Sr2HfTiO6 (strontium hafnium titanium oxide) (No. 123), +1% uniaxial strain along [100], other dimensions held by DFT-PBEsol (remark: doubtful) → harmonic average of the effective mass of holes over crystal directions 1.257 m0
LaNbO4 (P-4m2) by mBJ → calculated band gap Eg 2.28 eV; vs measured: LaNbO4 (monoclinic fergusonite, C2/c): band gap = 4.35 eV (powder, UV-vis diffuse reflectance)
Ti2YScO6 (P3m1), at 4.5 GPa by DFT-PBE → ΔV/V0 -2.961 %
delta-HfN by DFT-PBE → bulk modulus 272 GPa; vs measured: bulk modulus = 260 GPa